MoCuAl$_{2}$ (space group P4/mmm, tetragonal), -2.4% biaxial strain in the (100) plane by r²SCAN → D(E) averaged from about 0.2 eV below to about 0.2 eV above E$_{F}$ 0.575 states/eV per atom, mean Fermi velocity ⟨v$_{F}$⟩ 3.766 10⁵ m/s, strain energy 10.83 meV/atom, average in-plane stress (σ$_{xx}$ + σ$_{yy}$)/2 (tensile > 0) -5.814 GPa
Nb$_{5}$Mo$_{3}$ (space group P4/mmm, tetragonal) by BEEF-vdW (remark: doubtful: it includes the strain energy of another functional's geometry) → formation energy -0.11 eV/atom
BaSr$_{2}$MgTe$_{4}$ (space group P$\bar{1}$, triclinic) by r²SCAN → m$_{h}$* (harmonic average over directions) 0.388 m_e, total energy with respect to the P2/m configuration with 46% unlike-atom pairs -20.11 meV/atom
Ga$_{4}$N$_{2}$PAs (space group P3m1, trigonal), P3m1 order with 20% unlike pairs by GGA-PBEsol → cell volume per atom 16.0 Å³/atom
HfRhPtZn (space group I-4m2) by GGA-PBEsol → cell volume per atom 15.4 Å³/atom
Ba$_{3}$ZnAs$_{2}$O (space group P4/mmm, tetragonal) by HSE → theoretical electronic band gap 1.09 eV
Hf$_{3}$PtSe$_{8}$ (space group P$\bar{1}$, triclinic), P-1 order by rev-vdW-DF2 → crystal density 7.816 g cm⁻³, nearest-neighbor distance averaged over all atoms 2.609 angstrom, lattice parameter a 7.197 angstrom, unit-cell edge length b 7.362 angstrom, lattice parameter c 11.50 angstrom
Sr3PbSn2O9 (space group P-3m1) by HSE → cell volume per atom 13.9 Å³/atom
nickel diphosphide (space group Pa$\bar{3}$, cubic), on the lattice of PtP2 by GGA-PBEsol → bulk modulus B$_{0}$ 68 GPa
hexagonal lithium peroxide (space group P6$_{3}$/mmc, hexagonal) by MACE-MPA-0 (machine-learned potential) → bulk modulus B$_{0}$ 80 GPa; vs expt.: bulk modulus = 94.77 GPa (powder, synchrotron XRD in a diamond anvil cell to 57 GPa)
MgNbFe$_{2}$ (space group Fm$\bar{3}$m, cubic) by DFT-LDA → theoretical electronic band gap 0.00 eV
rock-salt GaP (space group Fm-3m) by HSE → theoretical electronic band gap 0.00 eV; vs expt.: GaP (zincblende, F-43m): band gap = 2.27 eV (300 K, indirect)
CoPt$_{3}$Ni$_{4}$ (space group P4/mmm, tetragonal) by GGA-PBEsol → formation energy -0.04 eV/atom
FeRu$_{4}$In$_{5}$ (space group P4/mmm, tetragonal) by PBEsol+SOC → total magnetic moment per atom 0.23 Bohr magnetons per atom
GaAl$_{2}$C (space group R$\bar{3}$m, rhombohedral) by GGA-PBEsol → formation energy 0.01 eV/atom
PrSCl (space group P4/nmm), +1.2% shear strain between [110] and [001] by B3LYP → total magnetic moment per atom 0.67 Bohr magnetons per atom
3R-tungsten disulfide, +1% uniaxial strain along [1-100] by SevenNet-l3i5+D3(BJ) (machine-learned potential) → cell volume per atom 17.4 Å³/atom; vs expt.: unstrained WS2 (R3m): volume = 17.74 Å³/atom (diffraction)
mercurous fluoride (space group Fm$\bar{3}$m, cubic) by HSE06+D3(BJ) → D(E) averaged from about 0.2 eV below to about 0.2 eV above E$_{F}$ 0.346 states/eV per atom, mean Fermi velocity ⟨v$_{F}$⟩ 7.256 10⁵ m/s
Hf$_{2}$Ge (space group I4/mcm, tetragonal), -3% uniaxial strain along [110] by vdW-DF3-opt1 (remark: doubtful) → D(E) averaged from about 0.2 eV below to about 0.2 eV above E$_{F}$ 0.408 states/eV per atom
CsCrTe$_{2}$ (space group R3m, rhombohedral), -1% biaxial strain in the (0001) plane by GGA-PBEsol → cell volume per atom 30.7 Å³/atom
Cu$_{3}$Sn (space group P6$_{3}$/mmc, hexagonal), +4.5% shear strain between [0001] and [11-20] by r²SCAN → theoretical electronic band gap 0.00 eV; vs expt.: unstrained Cu3Sn (phase not stated): band gap = 0 eV (a metal, no gap)
La2AsTe (space group P63/mmc) by GGA-PBEsol → D(E) averaged from about 0.2 eV below to about 0.2 eV above E$_{F}$ 0.532 states/eV per atom, shear modulus (VRH average) 33.99 GPa, VRH-averaged elastic modulus E 86.97 GPa, stiffness matrix element C11 95.61 GPa, stiffness matrix element C12 43.50 GPa, stiffness matrix element C13 51.80 GPa
HgSbP (space group R3m) by SevenNet-0 (machine-learned potential) (remark: doubtful: it relaxed to a cell whose proportions differ from the given one's by over 8%) → cell volume per atom 29.0 Å³/atom
Ga7N2P2As3 (space group R3m), +3.6% shear strain between [0001] and [1-100] by PET-MAD-S 1.6 (machine-learned potential) → strain energy 3.347 meV/atom, shear stress 1.646 GPa